Simulation summary

(112̄0) CsMoTeO₆ surface [P312], t_film = 5.4 Å / DFT-r2SCAN / E_vac − E_F: 4.93 eV
niobium gallium carbide MAX phase [P6₃/mmc] / DFT-r2SCAN / cell length a: 3.138 Å / c lattice constant: 13.55 Å / calculated density: 7.690 g/cm3 / mean nearest-neighbor separation: 2.345 Å / closest atom–atom distance: 2.186 Å [experiment: a = 3.13, c = 13.56 Å (powder), density = 7.73 g/cm³]
Ti₂MoAu [Fm3̄m], neutral titanium vacancy (V_Ti), 32 atoms/cell / DFT-r2SCAN / density of states N(E) averaged over approximately E_F ± 0.4 eV: 0.740 states/eV per atom
Hf₂TiSnS₈ [P3m1], neutral sulfur vacancy (V_S) (site 4 of 8), supercell size: 36 atoms, reference: pure elements / DFT-PBEsol (remark: doubtful: it includes the strain energy of another functional's geometry) / energy of formation: 1.50 eV
Ti₂PtAl₃ [P6₃/mmc] / EAM (force field) (remark: doubtful: it relaxed to a cell whose proportions differ from the given one's by over 8%) / incompressibility: 99 GPa
MgY₂CoC [P4/mmm], substitutional manganese on the cobalt site (Mn_Co), substitution level 1/6 / DFT-HSE06 / density of states N(E) averaged over approximately E_F ± 0.4 eV: 0.379 states/eV per atom
Os₂B₃ [P6₃/mmc] / DFT-PBEsol / density of states N(E) averaged over approximately E_F ± 0.4 eV: 0.184 states/eV per atom
MgYAl₄, (100) film, thickness ≈ 9 Å, indexed as {11-20} in the underlying hexagonal cell, Cd substituted for the outermost Mg / DFT-PBEsol / E_vac − E_F: 4.09 eV
Zr₄RhGa [I422] / HSE12 / density of states N(E) averaged over approximately E_F ± 0.2 eV: 0.523 states/eV per atom
ordered Hf₀.₂₅Zr₀.₇₅PdGe [Cm] / DFT-HSE06 (remark: doubtful: it includes the strain energy of another functional's geometry) / ΔE_mix vs. P63mc ZrPdGe and P63mc HfPdGe: -0.791 meV per atom
Cs₂PdS₂ [Immm], substitutional phosphorus on the sulfur site (P_S), substitution level 1/14 / r2SCAN+D3(BJ)-ATM / total spin magnetic moment of the cell: 1 μ_B / largest local spin magnetic moment μ_spin: 0.329 μ_B
Mg₄Au₂Zn [R3̄m], substitutional tin on the zinc site (Sn_Zn), substitution level 1/7 / mBEEF (remark: doubtful: it includes the strain energy of another functional's geometry) / ΔE_sub: 0.55 eV
(001) Pb₂CdTe₃ surface [Immm], t_film = 13.2 Å / DFT-PBEsol / IP: 4.43 eV
MgCo₆SbAs₃ [P6̄m2], neutral antimony-on-cobalt antisite (Sb_Co) (4-fold site), supercell size: 33 atoms, reference: pure elements / MACE-MPA-0 (machine-learned potential) / energy of formation: 3.02 eV
(110) MgNi₂Al surface [P4/mmm], t_film = 6.1 Å / DFT-HSE06 / calculated bandgap energy: 0.00 eV
wurtzite-derived beryllium silicon nitride / r2SCAN+D3(BJ) / calculated maximum gap around the Fermi energy: 5.801 eV / calculated occupied-unoccupied gap: 5.801 eV
Mo2CoB2 [Immm], (100) surface, 9.4 Å film / DFT-r2SCAN / E_vac − E_F: 4.46 eV
(101) WFe₅Al₄ surface [P4/mmm], t_film = 5.6 Å / DFT-r2SCAN (remark: doubtful: the reference from which the result counts may be unsound) / surface formation energy: 2.24 J/m2
Y₄Au₃Zn [Pmm2], neutral gold vacancy (V_Au) (site 2 of 3), 32 atoms/cell / DFT-PBEsol / density of states N(E) averaged over approximately E_F ± 0.4 eV: 0.864 states/eV per atom
InAl4N5 [Imm2], neutral N vacancy (next to 2 Al and 2 In), 50-atom cell / DFT-r2SCAN / calculated maximum gap around the Fermi energy: 2.221 eV / calculated occupied-unoccupied gap: 0.833 eV [experiment: Al0.8In0.2N (alloy, P63mc): band gap = 4.44 eV (film, in the basal plane, 300 K, spectroscopic ellipsometry)]
RbNaTeBr₆ [P312] / PET-OMat-S (machine-learned potential) / single-crystal elastic constant C44: 3.64 GPa / ν (Hill average): 0.343 / longitudinal sound velocity v_l (polycrystalline): 1.934 km/s / isotropic aggregate V_S: 0.946 km/s / θ_D from the mean sound velocity: 91.50 K
Mg₄Au₃Cu [R3̄m] / DFT-PBEsol / incompressibility: 88 GPa
hexagonal cadmium telluride, substitutional beryllium on the cadmium site (Be_Cd), substitution level 1/18 / SCAN+rVV10 (remark: doubtful: it includes the strain energy of another functional's geometry) / ΔE_sub: 0.27 eV
Y₂Co₂In [P4/mbm] / DFT-PBEsol / volume per atom: 19.1 Å^3/atom
PtAgCu₂ [I4/mmm] / DFT-PBEsol / θ_D from the mean sound velocity: 284.9 K
GeGaSbSe [P3m1], sheet, 1 layer / optB86b-vdW (remark: doubtful) / IP: 5.01 eV
HfSnS₄ [Pmc2₁], sheet, 3-layer / r2SCAN+rVV10 / IP: 6.90 eV
Hf3Cu4Si4 [C2/m], In substituting for Si (3-fold site), 1 in 12 / DFT-r2SCAN / ΔE_sub: 1.61 eV
FeCo2Ga [Fm-3m], (110) surface, 4.0 Å film / DFT-HSE06 / magnetization M: 1.66 μB per atom
RhPt3Zn4 [P4/mmm], Ga substituting for Zn, 1 in 16 / DFT-PBEsol (remark: doubtful: the cells may differ in a second way, such as a distortion that only some of them made, so their differences needn't come from the stated change) / density of states N(E) averaged over approximately E_F ± 0.4 eV: 0.276 states/eV per atom
PdCo₂AuIn₆ [Pm] / DFT-PBEsol / volume per atom: 18.9 Å^3/atom
ordered In₀.₃₇₅Ga₀.₁₂₅Al₀.₅P [P3m1], neutral phosphorus vacancy (V_P) (site 8 of 8), 48 atoms/cell / DFT-HSE06 / calculated maximum gap around the Fermi energy: 0.696 eV / calculated occupied-unoccupied gap: 0.000 eV / total spin magnetic moment of the cell: 1 μ_B / largest local spin magnetic moment μ_spin: 0.077 μ_B